{"compound": "In2Ga2NSb3", "space_group": "R3m", "method": "DFT (PBEsol)", "volume [Å3/atom]": 26}
{"compound": "GaIn₃Se₃S", "space_group": "P3m1, #156", "system": "-0.75% biaxial strain in the (0001) plane", "method": "PBE+D3(BJ)", "volume [Å3/atom]": 27}
{"compound": "SrRh2", "space_group": "Fd-3m", "method": "PET-OMat-S (machine-learned potential)", "volume [Å3/atom]": 19}
{"compound": "TaFeS₄", "space_group": "Cmmm, #65", "system": "+1% biaxial strain in the (001) plane", "method": "SevenNet-l3i5 (machine-learned potential)", "volume [Å3/atom]": 18}
{"compound": "SnSiSb2", "space_group": "P4/mmm", "method": "DFT (PBEsol)", "volume [Å3/atom]": 23}
{"compound": "RbGeBr2I", "space_group": "P4/mmm", "system": "at 4 GPa", "method": "DFT (PBEsol)", "volume [Å3/atom]": 31}
{"compound": "α-WO₃", "space_group": "P4/nmm, #129", "system": "+2.25% uniaxial strain along [001]", "method": "DFT (PBEsol)", "volume [Å3/atom]": 14, "experiment": "unstrained WO3 (P4/nmm): volume 13.83 Å³/atom (diffraction)"}
{"compound": "Li₂O", "space_group": "Pn3̄m, #224", "method": "PET-OMAD-S (machine-learned potential)", "volume [Å3/atom]": 12, "experiment": "Li2O (Fm-3m): volume 8.18 Å³/atom (diffraction)"}
{"compound": "Bi-IV", "system": "+0.5% biaxial strain in the (100) plane", "method": "DFT (PBEsol)", "volume [Å3/atom]": 31, "experiment": "unstrained Bi (R-3m): volume 35.38 Å³/atom (diffraction)"}
{"compound": "HfSc₂O₅", "space_group": "Cmc2₁, #36", "system": "-2.4% uniaxial strain along [100]", "method": "WC", "volume [Å3/atom]": 13}
{"compound": "PdMnO2", "space_group": "P4/mmm", "method": "CHGNet 0.3.0 (machine-learned potential)", "volume [Å3/atom]": 11}
{"compound": "ordered Sn₀.₁₂₅Ge₀.₈₇₅", "space_group": "P3m1, #156", "system": "-1.5% biaxial strain in the (0001) plane", "method": "SevenNet-0 (machine-learned potential)", "volume [Å3/atom]": 25}
{"compound": "Ge5C7", "space_group": "Cm", "system": "at 4 GPa", "method": "DFT (PBEsol)", "volume [Å3/atom]": 12}
{"compound": "In₄Au", "space_group": "C2/m, #12", "system": "+1% biaxial strain in the (100) plane", "method": "PET-OMAD-S (machine-learned potential)", "volume [Å3/atom]": 24}
{"compound": "PbGe₄STe₄", "space_group": "R3m, #160", "method": "rVV10", "volume [Å3/atom]": 29}
{"compound": "WTiO₅", "space_group": "Amm2, #38", "system": "+1.5% biaxial strain in the (100) plane", "method": "DFT-LDA", "volume [Å3/atom]": 13}
{"compound": "ordered In₀.₅Ga₀.₅P", "space_group": "P3m1, #156", "method": "PET-OMAD-S (machine-learned potential)", "volume [Å3/atom]": 23}
{"compound": "PdCo₂", "space_group": "P4/mmm, #123", "method": "MACE-MPA-0 (machine-learned potential)", "volume [Å3/atom]": 16}
{"compound": "TiSi3O8", "space_group": "P3", "system": "at 1.5 GPa", "method": "DFT (PBEsol)", "volume [Å3/atom]": 17}
{"compound": "TiPbO₃", "space_group": "R3m, #160", "method": "DFT (PBE)", "volume [Å3/atom]": 13, "experiment": "TiPbO3 (P4mm): volume 12.62 Å³/atom (298 K, diffraction)"}
{"compound": "NiFe₄", "space_group": "Fmmm, #69", "system": "-1% biaxial strain in the (001) plane", "method": "EAM (force field)", "volume [Å3/atom]": 11}
{"compound": "Cd5SeTe4", "space_group": "R3m", "method": "Stillinger-Weber (force field)", "volume [Å3/atom]": 33}
{"compound": "MoWS₂Se₂", "space_group": "P3̄m1, #164", "system": "-1% uniaxial strain along [1-100]", "method": "PBE+D3(BJ)", "volume [Å3/atom]": 18}
{"compound": "ordered Sn₀.₅Ge₀.₅Te", "space_group": "P4mm, #99", "method": "rev-vdW-DF2", "volume [Å3/atom]": 30}
{"compound": "LiSr", "space_group": "Pm3̄m, #221", "method": "PBE+D3(BJ)", "volume [Å3/atom]": 36}
{"compound": "Ga₄In₄SSe₇", "space_group": "P3m1, #156", "method": "PBE+D3(BJ)", "volume [Å3/atom]": 27}
{"compound": "CdPb₃SSe₃", "space_group": "R3m, #160", "system": "+2% biaxial strain in the (0001) plane", "method": "DFT (PBEsol)", "volume [Å3/atom]": 27}
{"compound": "PdRuGe", "space_group": "P4/nmm, #129", "method": "r2SCAN meta-GGA", "volume [Å3/atom]": 15}
{"compound": "WTaCSi", "space_group": "R3m, #160", "system": "+2% biaxial strain in the (0001) plane", "method": "PET-MAD-S 1.6 (machine-learned potential)", "volume [Å3/atom]": 14}
{"compound": "B1 LiH", "system": "-2% biaxial strain in the (001) plane", "method": "AM05", "volume [Å3/atom]": 8, "experiment": "unstrained LiH (Fm-3m): volume 8.16 Å³/atom (diffraction)"}
{"compound": "ordered GeS₀.₆Se₀.₄", "space_group": "Imm2, #44", "method": "MACE-MPA-0 (machine-learned potential)", "volume [Å3/atom]": 22}
{"compound": "Ni", "space_group": "Fd-3m", "method": "DFT-LDA", "remark": "doubtful", "volume [Å3/atom]": 11, "experiment": "Ni (Fm-3m): volume 10.94 Å³/atom (293 K, diffraction)"}